First-principles data

* RuTe2 in Pa-3: PET-OMat-S (machine-learned potential) frequency of the lowest Γ-point optical mode (negative values denote imaginary frequencies) 92.20 1/cm
* Sn<sub>3</sub>Ge in C2/c, No. 15: DFT-PBEsol cell parameter a 6.236 angstrom, lattice parameter b 16.01 angstrom, c lattice constant 4.246 angstrom, ρ 7.182 g/cm^3, average nearest-neighbor distance 2.854 angstrom, β angle of the conventional unit cell 110.7 °
* Mg<sub>2</sub>STe in P3m1, No. 156, biaxially strained by +1.2% in the (11-20) plane: PBEsol0 theoretical E<sub>gap</sub> 2.77 eV
* Hg<sub>2</sub>SSe in P3m1, No. 156: DFT-PBE (remark: doubtful) C<sub>44</sub> 11.59 GPa, ν<sub>H</sub> 0.364, speed of sound (longitudinal, polycrystalline) 2.930 km s⁻¹, v<sub>t</sub> (polycrystal) 1.353 km s⁻¹, Debye characteristic temperature from elastic data 147.5 K
* 4H-silicon carbide, biaxially strained by -1.2% in the (0001) plane: HSE06@PBE theoretical E<sub>gap</sub> 3.08 eV [experiment: unstrained SiC (4H, P63mc): band gap = 3.2 eV (298 K)]
* Pt<sub>3</sub>Cu in Pmmm, No. 47, +2.4% strain along [001], no Poisson relaxation: DFT-PBE (remark: doubtful) axial stress under uniaxial loading (tensile positive) 6.865 GPa
* Fe2Ni3 in P-3m1, -1.5% biaxial strain in the (0001) plane: DFT-PBE near-Fermi-level density of states (DOS, window half-width ≈ 0.2 eV) 1.144 states/eV per atom, spin polarization near the Fermi level -60.35 %, maximum atom-resolved spin moment 2.488 μ_B, E<sub>strained</sub> − E<sub>unstrained</sub> 6.801 meV atom⁻¹, average in-plane stress (σ<sub>xx</sub> + σ<sub>yy</sub>)/2 (tensile > 0) -6.045 GPa
* La<sub>2</sub>ScTiO<sub>6</sub> in P4/mmm, No. 123, external pressure of 3 GPa: DFT-PBE volume 12.7 A^3/atom
* Co<sub>5</sub>Zn<sub>8</sub> in I-43m, No. 217: RPBE magnetization M 0.47 μB/atom
* SnGe4SiN8 in Pm: MACE-MPA-0+D3(BJ) (machine-learned potential) ΔH<sub>f</sub> -0.30 eV atom⁻¹
* spinel CdCr2O4 in Fd-3m: HSEsol theoretical E<sub>gap</sub> 3.58 eV
* WSSe in R3m, No. 160: LDA (VWN) theoretical E<sub>gap</sub> 0.78 eV [experiment: WSSe (R3m): optical gap = 1.84 eV (film, 1 layer, photoluminescence band centre)]
* Zn<sub>4</sub>CrGaO<sub>7</sub> in P6<sub>3</sub>/mmc, No. 194: DFT-r2SCAN magnetization M 0.23 μB/atom
* PtPdSi in I-4m2, No. 119: DFT (LDA) (remark: doubtful: it includes the strain energy of another functional's geometry) ΔH<sub>f</sub> -0.67 eV atom⁻¹
* sodium yttrium bromide (Na<sub>3</sub>YBr<sub>6</sub>) in Fm-3m, No. 225, external pressure of 2 GPa: PBE0@PBE theoretical lowest direct band-gap energy E<sub>dir</sub> 4.953 eV
* FePt<sub>2</sub>Ni in P4/mmm, No. 123: EAM (force field) (remark: not the ground state) volume 12.7 A^3/atom